{"formula": "Mg2SnPbS2Se2", "sg": "Cm", "case": "+1% [001] uniaxial strain", "xc": "DFT-PBEsol", "lowest ω_opt(Γ) (< 0 if imaginary) [cm-1]": 55.33}
{"formula": "In5PAs4", "sg": "I-4", "xc": "DFT-HSE06", "calculated electronic band gap [eV]": 0.55}
{"formula": "PbLaAgSeTe2", "sg": "Cmcm", "xc": "DFT-r2SCAN", "formation energy from the elements [eV/atom]": -1.02}
{"formula": "ordered InAs0.25P0.75", "sg": "Pm-3m", "xc": "DFT-PBEsol", "calculated electronic band gap [eV]": 0.00}
{"formula": "ordered Hg0.75Zn0.25Te", "sg": "Pm", "xc": "SCAN+rVV10", "remark": "doubtful: it includes the strain energy of another functional's geometry", "formation energy from the elements [eV/atom]": -0.19}
{"formula": "TiPdGe", "sg": "P-6m2", "xc": "DFT (LDA)", "in-plane ρλ product [10⁻¹⁶ Ω m²]": 31.50, "ρλ figure of merit for c-axis transport [10⁻¹⁶ Ω m²]": 8.265}
{"formula": "NiCuAl2", "sg": "P3m1", "xc": "HSE12+SOC", "average DOS within approximately ±0.2 eV of the Fermi level [states/eV per atom]": 0.268, "average vF [10⁵ m/s]": 8.869}
{"formula": "MgSc2O4", "sg": "Fd-3m", "xc": "DFT-r2SCAN", "remark": "without LO-TO splitting", "highest-frequency Γ mode without LO–TO splitting [cm-1]": 629}
{"formula": "Po3TeCl4", "sg": "Cm", "xc": "HSE06+D3(BJ)", "formation energy from the elements [eV/atom]": -0.48}
{"formula": "Li4CuNCl2", "sg": "Immm", "xc": "DFT-HSE06", "calculated Eg (direct) [eV]": 2.530}
{"formula": "In5AlP4Sb2", "sg": "P3m1", "xc": "SevenNet-l3i5 (machine-learned potential)", "c44 [GPa]": 16.97, "VRH Poisson's ratio": 0.311, "HV (empirical estimate) [GPa]": 3.276, "longitudinal sound speed in the polycrystalline material [km s⁻¹]": 4.103, "polycrystalline shear wave velocity [km s⁻¹]": 2.150, "Debye temperature ΘD from the average sound velocity [K]": 234.2}
{"formula": "B20 NiSi", "sg": "P213", "case": "-2.4% uniaxial strain along [111]", "xc": "HSEsol", "calculated electronic band gap [eV]": 0.00, "experiment": "unstrained NiSi (Pnma): band gap 0 eV (a metal, no gap)"}
{"formula": "KRhSe2", "sg": "R3m", "case": "(0001)-plane biaxial strain: -1.5%", "xc": "DFT-HSE06", "perpendicular strain ε⊥ along the (0001) normal [%]": 1.200}
{"formula": "Ti6Ga2BC", "sg": "Fm-3m", "xc": "MS2", "remark": "doubtful: it includes the strain energy of another functional's geometry", "formation energy from the elements [eV/atom]": -0.55}
{"formula": "Hf4Ni", "sg": "I4/m", "case": "at 6 GPa", "xc": "DFT-PBEsol", "remark": "without LO-TO splitting", "highest-frequency Γ mode without LO–TO splitting [cm-1]": 162}
{"formula": "CsY2TlTe4", "sg": "P-6m2", "xc": "DFT-HSE06", "calculated electronic band gap [eV]": 1.71}
{"formula": "ordered Sn0.5Ge0.25Si0.25", "sg": "R3m", "xc": "DFT-PBEsol", "G_Hill [GPa]": 33.76, "E_Hill [GPa]": 84.59, "c11 [GPa]": 106.9, "c12 [GPa]": 35.25, "c13 [GPa]": 29.17, "c33 [GPa]": 112.1}
{"formula": "CuSc2InN", "sg": "P4/mmm", "xc": "DFT-PBEsol", "atomic volume [Å³ per atom]": 15.6}
{"formula": "Al3Ga2N4As", "sg": "R3m", "xc": "HSE12s", "atomic volume [Å³ per atom]": 13.2}
{"formula": "MgZnSn2Se3Te", "sg": "Cm", "xc": "DFT-HSE06", "calculated electronic band gap [eV]": 1.31}
{"formula": "BP", "sg": "P-6m2", "case": "ε = -3% along [1-100], all other strain components zero", "xc": "GW (G₀W₀@HSE06)", "calculated electronic band gap [eV]": 1.19, "experiment": "unstrained BP (F-43m): band gap 2.2 eV (powder, optical spectroscopy)"}
{"formula": "Al4As3Bi", "sg": "P-43m", "xc": "DFT-HSE06", "lowest ω_opt(Γ) (< 0 if imaginary) [cm-1]": 73.77}
{"formula": "CuInSn", "sg": "P4_2/mmc", "case": "in the AuInSn lattice", "xc": "HISS", "average DOS within approximately ±0.2 eV of the Fermi level [states/eV per atom]": 0.393}
{"formula": "Zn2SiGeSe6", "sg": "R3", "case": "ε = +1.5% along [0001], all other strain components zero", "xc": "optB88-vdW+U", "calculated electronic band gap [eV]": 0.19}